We ran revTPSS on D019 Ni3Sn and found that its mean atomic volume is 12.4 Å^3/atom. In experiments on it, the volume is 12.89 Å³/atom (diffraction).
When orthorhombic V3C (space group Cmcm) is calculated with HSE06, the mean atomic volume is 10.5 Å^3/atom.
When tetragonal Co5IrNi2Si4 (space group I-42m) is calculated with r2SCAN, the mean atomic volume is 12.3 Å^3/atom.
When tetragonal AuInSn2 (space group P4mm) is calculated with r2SCAN, the mean atomic volume is 24.0 Å^3/atom.
We ran PET-MAD-S 1.6 (machine-learned potential) on orthorhombic Ca2HgSSe2 (space group Cmc21) and found that its mean atomic volume is 29.8 Å^3/atom.
When tetragonal SrNiGa3 (space group I4mm) is calculated with r2SCAN, the mean atomic volume is 19.1 Å^3/atom.
When AlB2-type ZrB2 (space group P6/mmm) is calculated with LDA, the mean atomic volume is 9.9 Å^3/atom. Measurements on it find a volume of 10.18 Å³/atom (diffraction).
We ran PBE0 on orthorhombic Zn2ScNO2 (space group Cmc21) and found that its mean atomic volume is 12.5 Å^3/atom.
We ran PBEsol on tetragonal IrCu4Al5 (space group P4/m) and found that its mean atomic volume is 13.0 Å^3/atom.
When cubic ScCdNi4 (space group F-43m) (+2% uniaxial deformation along [001]) is calculated with LDA, the mean atomic volume is 12.7 Å^3/atom.
When L12 FePd3 is calculated with r2SCAN, the mean atomic volume is 14.4 Å^3/atom.
We ran r²SCAN+SOC on tetragonal PbSiGe6 (space group I-4) (+1% (001) biaxial strain) and found that its mean atomic volume is 24.6 Å^3/atom.
We ran LDA on hexagonal ZrPtGa (space group P63/mmc) and found that its mean atomic volume is 16.5 Å^3/atom.
When tetragonal AgV2Ga4 (space group I4/mmm) is calculated with r2SCAN, the mean atomic volume is 15.6 Å^3/atom.
When SrAgBi (space group P63/mmc) is calculated with MACE-MPA-0+D3(BJ) (machine-learned potential), the mean atomic volume is 28.1 Å^3/atom. As measured, it has a volume of 29.10 Å³/atom (diffraction).
When cubic InNiSn (space group F-43m) is calculated with HSE06, the mean atomic volume is 19.5 Å^3/atom.
When monoclinic IO2F (space group Cc) is calculated with PET-OMat-S+D3(BJ) (machine-learned potential), the mean atomic volume is 16.2 Å^3/atom.
When Ti2N (space group P-31m) is calculated with LAK, the mean atomic volume is 12.6 Å^3/atom. Experimentally, Ti2N (I41/amd) has a volume of 12.58 Å³/atom (diffraction).
We ran r2SCAN on TaRhPtZn (space group I-4m2) and found that its mean atomic volume is 14.8 Å^3/atom.
We ran PET-OMat-S (machine-learned potential) on tetragonal Nb5Ni (space group P4/mmm) and found that its mean atomic volume is 17.1 Å^3/atom. As measured, Nb5Ni (Fd-3m) has a volume of 16.44 Å³/atom (diffraction).
When Zn4STe3 (space group P3m1) is calculated with PET-OMat-S (machine-learned potential), the mean atomic volume is 27.2 Å^3/atom.
We ran PET-OMat-S (machine-learned potential) on BNbO4 (space group I-4) and found that its mean atomic volume is 18.8 Å^3/atom. Experimentally, BNbO4 (I41/amd) has a volume of 8.81 Å³/atom (diffraction).
We ran SevenNet-l3i5 (machine-learned potential) on tetragonal GePtO4 (space group I41md) and found that its mean atomic volume is 10.7 Å^3/atom.
We ran PBEsol on monoclinic Cu4SiGeTe6 (space group Cm) and found that its mean atomic volume is 25.8 Å^3/atom.
We ran MACE-MPA-0 (machine-learned potential) on rhombohedral MgCN2 (space group R-3m) (-1% (0001) biaxial strain) and found that its mean atomic volume is 11.3 Å^3/atom.
When Pb5Se4Te (space group C2/m) is calculated with r2SCAN, the mean atomic volume is 30.5 Å^3/atom.
When rhombohedral CdGa2SiO6 (space group R3) is calculated with optB88-vdW, the mean atomic volume is 10.4 Å^3/atom.
When rhombohedral In3GaAl3Sb7 (space group R3m) is calculated with PBEsol, the mean atomic volume is 31.4 Å^3/atom.
We ran SevenNet-l3i5 (machine-learned potential) on LiGdPtGe2 (space group I-4m2) and found that its mean atomic volume is 18.3 Å^3/atom.
When RbAgAsCl6 (space group C2) is calculated with SevenNet-l3i5 (machine-learned potential), the mean atomic volume is 32.0 Å^3/atom.
When rhombohedral Cu2TiBr6 (space group R-3) is calculated with r²SCAN+rVV10, the mean atomic volume is 25.2 Å^3/atom.
We ran MS0 on hexagonal In2TaAlB8 (space group P6/mmm) and found that its mean atomic volume is 11.1 Å^3/atom.